First-principles data

Crystal & Space group & Case & Theory & Remark & Result & lab value \\
\hline
Hf2PtS3Se3 & Cm & sheet, 2 layers & rVV10 & - & hole effective mass (harmonic mean over directions) 0.272 m₀ & - \\
Ru$_2$Ba$_2$AsP & Imma & - & r2SCAN & - & average nearest-neighbor distance around As (CN = 4) 2.444 Å & - \\
Bi$_3$Cu$_4$In$_4$Sb & P-43m & - & PET-OMat-S (machine-learned potential) & - & formation energy 0.1 eV per atom & - \\
TlGeVCl$_6$ & P312 & - & PET-OMat-S (machine-learned potential) & - & Voigt–Reuss–Hill shear modulus 6.00 GPa; E$_{VRH}$ 16.14 GPa; elastic tensor component C$_{11}$ 33.30 GPa; elastic tensor component C$_{12}$ 21.21 GPa; elastic tensor component C$_{13}$ 11.26 GPa; elastic tensor component C$_{33}$ 17.28 GPa & - \\
cubic cadmium sulphide & F-43m & - & PBEsol & - & mean atomic volume 25 Å^3/atom & volume 24.81 Å³/atom (diffraction) \\
Ti3Zn2Ga & P4/mmm & (110) surface, 4.0 Å film & r2SCAN+D3(BJ)+SOC & doubtful: it includes the strain energy of another functional's geometry & E$_{surf}$ 2.1 J/m2 & - \\
BiCuO$_3$ & - & (001)-cut slab, slab thickness of about 13 Å, surface indexed in the ordered cell & HLE16 & - & E$_{vac}$ − E$_{CBM}$ 6.3 eV & - \\
Al$_8$C$_3$N$_4$ & R-3m & As substituting for Al (next to 1 N), 1 out of 24 & HISS & - & density of states N(E) averaged over approximately E$_F$ ± 0.4 eV 0.105 states/eV per atom & - \\
ferroelectric LN & R3c & - & HSE06 & - & computed widest gap in the density of states around E$_F$ 5.026 eV; computed energy separation between the highest filled and lowest empty states 5.026 eV & band gap 4.0 eV (approximate value) \\
Cu$_4$AuZr & F-43m & - & PBEsol & - & mean atomic volume 14 Å^3/atom & - \\
In$_4$Ag$_5$Au$_3$ & P3m1 & neutral antisite Ag on the In sublattice (site 2 of 4), supercell of 48 atoms & PBEsol & - & density of states N(E) averaged over approximately E$_F$ ± 0.4 eV 0.290 states/eV per atom & - \\
Ni$_3$MgF$_8$ & R-3m & - & r2SCAN+rVV10 & - & net magnetic moment μ 0.5 Bohr magnetons per atom & - \\
CoRuMgGe & F-43m & neutral antisite Ge on the Ru sublattice, supercell of 32 atoms & r2SCAN & - & mean radial displacement of the defect's first coordination shell (positive outward) 0.095 Å; maximum displacement of a host atom from its unrelaxed position 0.150 Å & - \\
VNa$_3$O$_3$S & R3c & N substituting for S, 1 out of 4 & CAM-B3LYP & doubtful: the run may have ended in a false, metastable or unconverged electronic or spin state & computed widest gap in the density of states around E$_F$ 3.435 eV; computed energy separation between the highest filled and lowest empty states 0.000 eV; maximum site-projected spin moment 0.642 μB & - \\
Al$_3$YC$_3$ & P6$_3$/mmc & Pb substituting for Al (3-fold site), 1 out of 18 & MACE-MPA-0+D3(BJ) (machine-learned potential) & - & ΔE$_{sub}$ 4.9 eV & - \\
Cu$_2$SrSiS$_4$ & I-42m & Bi substituting for Si, 1 out of 4 & HSE06 & - & computed widest gap in the density of states around E$_F$ 2.000 eV; computed energy separation between the highest filled and lowest empty states 0.000 eV & undoped Cu2SrSiS4 (trigonal): band gap 3.4 eV \\